CsAs3O8 (C2/c): calculated and measured properties

Volume: calculated: r2SCAN+rVV10 14.5 Å³/atom; HSE 14.78 Å³/atom; r²SCAN 14.74 Å³/atom | experiment: 14.53 Å³/atom (293 K, diffraction)